DFT results

## Hf2ZrC2N (P3m1)
PBEsol results
DOS near EF (about ±0.2 eV): 0.166 states/eV per atom
arithmetic mean of the Voigt and Reuss shear moduli: 195.1 GPa
aggregate Young's modulus Y (VRH): 466.1 GPa
elastic tensor component C11: 510.4 GPa
elastic tensor component C12: 122.7 GPa
elastic tensor component C13: 133.7 GPa

## B2 RuTi
PBEsol results
unit-cell edge length a: 3.044 Å
calculated density: 8.765 g cm⁻³
mean NN distance: 2.637 Å
mean separation ⟨d⟩ between titanium and its 8 closest neighbors: 2.637 Å
lab value: a = 3.06 Å (CsCl type)

## TiTa2NbC4 (I-4m2)
LDA results
remark: doubtful: it includes the strain energy of another functional's geometry
E_form: -0.75 eV/atom

## zinc-blende ZnSe (F-43m), at 4 GPa
GW (G₀W₀@PBE) results
theoretical Eg: 2.66 eV
lab value: ZnSe (F-43m): band gap = 2.7 eV (p-type)

## LaIrSi3 (I4mm), -2% biaxial strain in the (001) plane
r²SCAN results
volume per atom: 17.7 Å3/atom
lab value: unstrained LaIrSi3 (I4mm): volume = 18.04 Å³/atom (diffraction)

## BN (F-43m, #216), -3% (110) biaxial strain, out-of-plane dimension fixed
PET-MAD-S 1.6 (machine-learned potential) results
E(ε) − E(0): 34.88 meV/atom
⟨σ∥⟩ (tension positive): -33.75 GPa

## MgAg2Sc (Fm-3m, #225), in the ScAg2Al lattice
PBEsol results
DOS near EF (about ±0.2 eV): 0.624 states/eV per atom
average vF: 5.402 10⁵ m/s

## HfSiSe4 (I41/amd)
r²SCAN results
me*: 0.22 m_0